Co3Zn4 intermetallic (No. 166) by DFT (r2SCAN) (remark: doubtful: the cells may differ in a second way, such as a distortion that only some of them made, so their differences needn't come from the stated change) → density of states within about 0.2 eV of the Fermi energy 0.546 states/eV per atom, G_VRH 50.20 GPa, Young's modulus (Voigt–Reuss–Hill average) 133.1 GPa, C11 251.4 GPa, C12 91.89 GPa, C13 54.98 GPa
hafnium tantalum tungsten germanide HfTaW2Ge2 (No. 99) by hybrid DFT (HSE06) → volume 16.8 Å³ per atom
Ni3In2Se2 (R-3m), +2% biaxial strain in the (0001) plane by MACE-MPA-0 (machine-learned potential) → E_strain 4.554 meV per atom, ⟨σ∥⟩ (tension positive) 1.979 GPa
Cu3Sn4 intermetallic (No. 164) by DFT (r2SCAN) → volume 20.3 Å³ per atom
niobium selenide NbSe2 (No. 194), +3% uniaxial strain along [1-100] by GFN1-xTB (tight binding) → theoretical band gap Eg 0.00 eV; vs experiment: unstrained NbSe2 (P-6m2): band gap = 0 eV (a metal, no gap)
Ir2CoAl2 intermetallic (No. 139) by PET-OMat-S (machine-learned potential) → C11 92.78 GPa, C12 305.8 GPa, C13 157.3 GPa, C33 304.2 GPa, C44 114.6 GPa
AlB2-type HfB2, +3% uniaxial strain along [0001] by DFT (PBEsol) → volume 9.9 Å³ per atom; vs experiment: unstrained HfB2 (P6/mmm): volume = 9.90 Å³/atom (diffraction)
gold aluminum oxide AuAlO2 (No. 33) by LAK → electron band mass 0.99 mₑ
MnP-type ZrTe, +3% shear strain between [010] and [001] by DFT (r2SCAN) → density of states within about 0.2 eV of the Fermi energy 0.393 states/eV per atom, E_strain 3.454 meV per atom, shearing stress 1.482 GPa
lithium tantalum ruthenium silicide LiTaRuSi (No. 216) by DFT (r2SCAN) (remark: without LO-TO splitting) → highest Γ-point phonon frequency 479 cm-1
sodium magnesium iodide Na2MgI4 (No. 65) by optB88-vdW → electron band mass 0.31 mₑ
Ti3FePdNi3 intermetallic (No. 99), on the lattice of Mn3FePdNi3 by DFT (PBEsol) → mean nearest-neighbour distance 2.491 Å, mean Ti-site bond distance (CN = 12) 2.609 Å
potassium aluminum telluride KAlTe2 (No. 66) by DFT (PBEsol) → energy difference ΔE with respect to the C2/c phase 31.09 meV per atom
RhGe (Pnma), +2.25% shear strain between [010] and [001] by DFT (r2SCAN) → mean nearest-neighbour distance 2.475 Å, shortest Rh–neighbor distance in the first coordination shell 2.475 Å, maximum first-shell Rh–neighbour separation r_max 2.557 Å
B2 W0.5Mo0.5 (No. 221) by DFT (r2SCAN) → a-axis length 3.163 Å, crystal density 14.68 g/cc, mean nearest-neighbour distance 2.739 Å, shortest W–neighbor distance in the first coordination shell 2.739 Å, maximum first-shell W–neighbour separation r_max 2.739 Å
CuAg5As2S8 (No. 5), at 2 GPa by DFT (r2SCAN) → volume 21.1 Å³ per atom
Au2In4Bi intermetallic (No. 107) by DFT (r2SCAN) → crystal density 10.45 g/cc, mean nearest-neighbour distance 3.042 Å, a-axis length 3.324 Å, lattice parameter c 30.53 Å, mean Bi-site bond distance (CN = 13) 3.417 Å
SrMg2Hg2 intermetallic (No. 139) by DFT (PBEsol) → crystal density 6.920 g/cc, mean nearest-neighbour distance 2.981 Å, a-axis length 4.494 Å, lattice parameter c 12.77 Å, mean Hg-site bond distance (CN = 5) 2.857 Å
ruthenium cobalt lead oxide RuCoPbO6 (No. 149), -2.25% uniaxial strain along [0001], other dimensions held by DFT (PBEsol) → net spin moment 0.11 Bohr magnetons per atom
barium vanadium oxide BaV3O8 (No. 12), -1% biaxial strain in the (001) plane by DFT (PBEsol) → spin polarisation of the electronic states near the Fermi level 78.57 %, highest spin magnetic moment among all atomic sites 0.806 μB, E_strain 1.303 meV per atom, ⟨σ∥⟩ (tension positive) -1.073 GPa
C28H30O2S2 (P-1), at 3 GPa by DFT-LDA → electron band mass 1.07 mₑ
orthorhombic BeSiN2 (Pna21), -2.4% uniaxial strain along [010], other dimensions held by HSE06@PBE → theoretical smallest direct gap 6.626 eV
vanadium telluride VTe2 (No. 160), at 1.5 GPa by r²SCAN+D3(BJ) → volume 24.6 Å³ per atom; vs experiment: VTe2 (C2/m) at ambient pressure: volume = 24.47 Å³/atom (diffraction)
MgLa3Fe intermetallic (No. 221) by DFT (r2SCAN) → density of states within about 0.2 eV of the Fermi energy 1.041 states/eV per atom